DFT results

DFT-HSE06 predicts that SnAgCsCl$_6$ (P312) has a calculated band gap of 3.3 eV.
DFT-HSE06 predicts that HgTlRbCl$_6$ (P312) has a calculated band gap of 3.3 eV.
DFT-HSE06 predicts that Rb3AgF4 (Pmn21) has a calculated band gap of 4.3 eV.
DFT-HSE06 predicts that NiN$_2$H$_6$Cl$_2$ (C2/m) has a calculated band gap of 4.4 eV.
DFT-HSE06 predicts that CaCu3Ga2Nb2O12 (Pn-3) has a calculated band gap of 3.6 eV.
DFT-HSE06 predicts that C5H2S4 (P212121) has a calculated band gap of 2.5 eV.
DFT-r2SCAN gives Ni$_9$Nb$_2$Mg (P4/mmm) a calculated band gap of 0.0 eV.
DFT-HSE06 gives BiAlPd$_2$Hf$_2$ (I$\bar{4}$2d) a calculated band gap of 0.6 eV.
DFT-HSE06 predicts that HgNF (P21/c) has a calculated band gap of 3.0 eV.
DFT-HSE06 predicts that TlK$_4$Br$_5$ (I4/m) has a calculated band gap of 4.5 eV.
DFT-r2SCAN predicts that CaGeSi (R3m) has a calculated band gap of 0.0 eV.
r²SCAN+rVV10 predicts that InY$_3$O (Ama2) has a calculated band gap of 0.0 eV.
DFT-HSE06 predicts that Ta$_2$MgO$_6$ (Pmn2$_1$) has a calculated band gap of 4.7 eV. In experiments on Ta2MgO6 (P42/mnm), the band gap is 4.28 eV (absorption edge in optical transmission).
DFT-r2SCAN gives Y3Mg3PdAg2 (P-62m) a calculated band gap of 0.0 eV.
DFT-HSE06 gives CsTlGeOS2 (C2/m) a calculated band gap of 3.5 eV.
DFT-HSE06 predicts that PuRbTe$_2$ (R$\bar{3}$m) has a calculated band gap of 1.4 eV.